Simulation summary

We ran DFT (LDA) on orthorhombic CuSiO3 (copper metasilicate) [Pmma, orthorhombic] (ε_biax = +0.5% in the (001) plane) (remark: not the ground state) and found that its magnetization M is 0.2 Bohr magnetons per atom.
When hexagonal vanadium oxide (VO3) [P6_322, hexagonal] is calculated with DFT-PBEsol, the magnetization M is 0.2 Bohr magnetons per atom.
We ran vdW-DF-C09 on Ni3Zn3Si [R-3m] (on the lattice of Ni3Zn3Ga) and found that its magnetization M is 0.0 Bohr magnetons per atom.
When orthorhombic WCoIr intermetallic [Imm2, orthorhombic] is calculated with HISS (remark: doubtful: it relaxed to a cell whose proportions differ from the given one's by over 8%), the magnetization M is 0.6 Bohr magnetons per atom.
When rhombohedral manganese platinum fluoride (MnPtF6) [R-3, rhombohedral] is calculated with r2SCAN-L, the magnetization M is 0.0 Bohr magnetons per atom.
We ran DFT (r2SCAN) on orthorhombic magnesium zinc cobalt oxide (Mg2ZnCo2O5) [Imm2, orthorhombic] and found that its magnetization M is 0.6 Bohr magnetons per atom.
We ran DFT (r2SCAN) on trigonal VSi4C5 [P3m1, trigonal] and found that its magnetization M is 0.1 Bohr magnetons per atom.
When Ca2LaRuO6 [P-1] (on the lattice of Ba2LaRuO6) is calculated with MS-B86bl, the magnetization M is 0.3 Bohr magnetons per atom.
Experimentally, FeCo2Ge (Fm-3m) has a saturation moment per atom of 1.435 μB (full-Heusler). We ran TM on Heusler FeCo2Ge and found that its magnetization M is 1.5 Bohr magnetons per atom.
We ran BEEF-vdW on monoclinic hafnium vanadium sulfide (HfVS4) [P2/m, monoclinic] (remark: doubtful: it relaxed to a cell whose proportions differ from the given one's by over 8%) and found that its magnetization M is 0.2 Bohr magnetons per atom.
We ran hybrid DFT (HSE06) on orthorhombic strontium manganese oxide (Sr2MnO3) [Immm, orthorhombic] (-1% axial strain in the [010] direction) (remark: doubtful: the k-mesh, or the interpolation on it, may be too coarse) and found that its magnetization M is 0.6 Bohr magnetons per atom.
When tetragonal dysprosium iridium silicide (DyIrSi3) [I4mm, tetragonal] (+2% axial strain in the [100] direction) is calculated with DFT (r2SCAN) (remark: doubtful: the cells may be in different spin or electronic states, so their differences needn't come from the stated change), the magnetization M is 0.9 Bohr magnetons per atom.
When VGaF6 [R-3] is calculated with SCAN+rVV10, the magnetization M is 0.2 Bohr magnetons per atom.
We ran LAK on tetragonal cobalt aluminum germanide (Co2AlGe) [P4/mmm, tetragonal] (using the Co2AlSi cell parameters) and found that its magnetization M is 0.3 Bohr magnetons per atom.
We ran SOGGA11 on tetragonal Fe6SbSi [P4/mmm, tetragonal] and found that its magnetization M is 1.4 Bohr magnetons per atom.
When orthorhombic SrMn2NAs [Cmcm, orthorhombic] (using the CaMn2NAs cell parameters) is calculated with DFT-PBEsol, the magnetization M is 0.0 Bohr magnetons per atom.
When trigonal WTiS3Te [P3m1, trigonal] is calculated with DFT (LDA), the magnetization M is 0.0 Bohr magnetons per atom.
We ran revTPSS on Mg2NiAu [Fm-3m] (on the lattice of Mg2NiCu) and found that its magnetization M is 0.0 Bohr magnetons per atom.
We ran PBEsol+U+SOC on rhombohedral Ni3SeO5 [R3, rhombohedral] and found that its magnetization M is 0.7 Bohr magnetons per atom.
We ran optB88-vdW on tetragonal PdCo8 intermetallic [I4/mmm, tetragonal] (ε_biax = +3% in the (001) plane) and found that its magnetization M is 1.5 Bohr magnetons per atom.
We ran AM05 on TaRu3Co2 [P-6m2] and found that its magnetization M is 0.3 Bohr magnetons per atom.
We ran HSE06+D3(BJ) on 1T-vanadium diselenide (strained +4.5% in shear between [1-100] and [11-20]) (remark: doubtful: the cells may be in different spin or electronic states, so their differences needn't come from the stated change) and found that its magnetization M is 0.4 Bohr magnetons per atom.
We ran LDA+U on rhombohedral platinum nickel oxide (PtNi3O6) [R3, rhombohedral] (biaxially strained by +3% in the (0001) plane, cell otherwise fixed) and found that its magnetization M is 0.0 Bohr magnetons per atom.
We ran SCAN+rVV10 on rhombohedral barium strontium ruthenium selenide (Ba2SrRuSe6) [R-3, rhombohedral] and found that its magnetization M is 0.3 Bohr magnetons per atom.
When cubic manganese iridium cobalt germanide (MnIrCoGe) [F-43m, cubic] (at a pressure of 12 GPa) is calculated with SCAN, the magnetization M is 1.3 Bohr magnetons per atom.
When cubic RuRh2In intermetallic [Fm-3m, cubic] is calculated with DFT (r2SCAN), the magnetization M is 1.1 Bohr magnetons per atom.
We ran DFT-PBEsol on NaCoF6 [R-3] and found that its magnetization M is 0.2 Bohr magnetons per atom.
We ran DFT (LDA) on cubic CoFe7 intermetallic [Fm-3m, cubic] (remark: doubtful) and found that its magnetization M is 0.0 Bohr magnetons per atom.
When orthorhombic Ta2AlCo5 intermetallic [C222, orthorhombic] (+1.2% axial strain in the [100] direction) is calculated with OFR2, the magnetization M is 0.3 Bohr magnetons per atom.
When Ti6WO12 [R-3] is calculated with DFT (LDA), the magnetization M is 0.3 Bohr magnetons per atom.
When ZrCuSiAs-type CeCuOSe (using the CeCuOTe cell parameters) is calculated with PBEsol+SOC, the magnetization M is 0.2 Bohr magnetons per atom.
When monoclinic MgRuO4F [C2/m, monoclinic] is calculated with rev-vdW-DF2, the magnetization M is 0.1 Bohr magnetons per atom.